First-principles data

When ZrRe2 (P63/mmc) is calculated with r2SCAN meta-GGA, the atomic volume is 17.4 A^3/atom.
We ran non-SCC DFTB (tight binding) on keatite (SiO2) (P43212) and found that its atomic volume is 13.4 A^3/atom. Experimentally, it has a volume of 13.34 Å³/atom (diffraction).
We ran SevenNet-l3i5 (machine-learned potential) on CoAs (Pnma) and found that its atomic volume is 13.4 A^3/atom. As measured, it has a volume of 13.52 Å³/atom (diffraction).
We ran DFT (PBE) on CoFeB2 (Pmn21) and found that its atomic volume is 7.9 A^3/atom.